Simulation summary

rock-salt AlN, under biaxial strain of -3.6% in the (001) plane by mBEEF -> volume 7.8 Å³/atom [experiment: unstrained AlN (P63mc): volume = 10.43 Å³/atom (diffraction)]
TaMoRuPt (space group Pmmm) by r2SCAN+SOC -> volume 15.3 Å³/atom
ordered Cd0.4Zn0.6S0.4Se0.6 (space group Imm2) by DD-PBE0 -> computed smallest direct gap 2.037 eV
ZrAgAl (space group P-6m2) by HSE06 -> elastic constant C13 79.91 GPa, elastic constant C33 160.5 GPa, elastic constant C44 68.41 GPa, Poisson's ratio (Hill average) 0.264, longitudinal speed of sound in a polycrystal 5.455 km/s, transverse speed of sound in a polycrystal 3.090 km/s
ordered Sr1.5Ca0.5SO (space group P4/mmm) by AM05 -> mean electronic relative permittivity 4.584, long-wavelength refractive index (mean over directions) 2.141, birefringence (extraordinary less ordinary index) -0.010
Ni5Al (space group Cmmm) by r2SCAN -> volume 10.8 Å³/atom
ordered Nb2CSe0.5S0.5Te (space group Cm), under biaxial strain of +0.5% in the (100) plane by r2SCAN+D3(BJ) -> longest distance from Se to its first shell of neighbours 2.620 Å, strain normal to the (100) plane -0.260 %
CuO (space group F-43m), +2.4% uniaxial strain along [110] by r2SCAN -> density 5.935 g/cm³, mean distance to the nearest neighbour 1.934 Å, shortest distance from Cu to its first shell of neighbours 1.934 Å, longest distance from Cu to its first shell of neighbours 1.935 Å, mean transverse strain -1.107 % [experiment: unstrained CuO (tenorite, C2/c): density = 6.515 g/cm³ (from X-ray cell)]